First-principles data

## 2H-zinc(II) sulfide, biaxially strained by -1.2% in the (11-20) plane
PBE+D3 results
volume per atom: 19.6 Å^3/atom
lab value: unstrained ZnS (P63mc): volume = 19.81 Å³/atom (diffraction)

## MgCdZn8O10 (P3m1), +1% uniaxial strain parallel to [1-100]
MACE-MPA-0 (machine-learned potential) results
volume per atom: 12.8 Å^3/atom